Simulation summary

| compound | symmetry | system | method | volume [Å³ per atom] | measured |
|---|---|---|---|---|---|
| ZnS | P3m1 | -1.2% biaxial strain parallel to (0001) | r2SCAN meta-GGA | 19.2 | unstrained ZnS (16-layer polytype, P63mc): volume 19.78 Å³/atom (diffraction) |